crystal	symmetry	system	method	remark	result	observed
TiV2NbO8	Cmm2	-	GGA-PBE	-	a 6.573 angstrom; b 6.624 angstrom; cell parameter along the c axis 5.937 angstrom; density ρ 4.763 g/cm³; mean nearest-neighbour distance 1.921 angstrom; d_min(Ti–first shell) 1.929 angstrom	-
orthorhombic lutetium chromite	-	at 3 GPa	GGA-PBEsol	not the ground state	a 5.478 angstrom; b 7.386 angstrom; cell parameter along the c axis 5.095 angstrom; density ρ 8.859 g/cm³; mean nearest-neighbour distance 2.001 angstrom; longest Lu–neighbour distance in the first coordination sphere 2.604 angstrom	LuCrO3 (orthorhombic perovskite (GdFeO3 type), Pnma): a = 5.502, b = 7.481, c = 5.179 Å (295 K, Pnma setting, neutron powder diffraction, on the paper's own axes)
AgMnO2	Cmcm	-	GGA-PBEsol	-	a 2.888 angstrom; b 5.467 angstrom; cell parameter along the c axis 12.37 angstrom; density ρ 6.627 g/cm³; mean nearest-neighbour distance 1.968 angstrom; d_min(Ag–first shell) 2.080 angstrom	-
ordered In₀.₅Ga₀.₅Sb	P3m1	+3% uniaxial strain along [1-100]	GGA-PBE	-	a 4.624 angstrom; cell parameter along the c axis 7.441 angstrom; density ρ 5.265 g/cm³; mean nearest-neighbour distance 2.752 angstrom; d_min(In–first shell) 2.836 angstrom; longest In–neighbour distance in the first coordination sphere 2.876 angstrom	-
Th3Al2	P4/mbm	-1.5% biaxial strain in the (001) plane	r²SCAN	-	a 8.466 angstrom; cell parameter along the c axis 3.813 angstrom; density ρ 9.114 g/cm³; mean nearest-neighbour distance 3.010 angstrom; d_min(Th–first shell) 3.118 angstrom; longest Th–neighbour distance in the first coordination sphere 3.813 angstrom	unstrained Th3Al2 (tetragonal, P4/mbm): density = 8.98 g/cm³ (powder, experimental density); unstrained Th3Al2 (U3Si2 type, P4/mbm): a = 8.125, c = 4.217 Å
Al₂B₃N₅	R3m	+3% uniaxial strain along [0001]	GGA-PBEsol	-	a 2.773 angstrom; cell parameter along the c axis 35.33 angstrom; density ρ 3.312 g/cm³; mean nearest-neighbour distance 1.645 angstrom; d_min(B–first shell) 1.550 angstrom; longest B–neighbour distance in the first coordination sphere 1.693 angstrom	-
MnS	Cmc21	-	GGA-PBEsol	-	a 3.819 angstrom; b 6.406 angstrom; cell parameter along the c axis 6.337 angstrom; density ρ 3.727 g/cm³; mean nearest-neighbour distance 2.317 angstrom; d_min(S–first shell) 2.317 angstrom	MnS (α, Fm-3m): density = 4.03 g/cm³ (pycnometric or direct)
Al₄Pt₃	C2/m	-	GGA-PBEsol	doubtful	a 11.55 angstrom; b 3.834 angstrom; cell parameter along the c axis 5.768 angstrom; lattice parameter β (conventional cell) 110.2 deg	-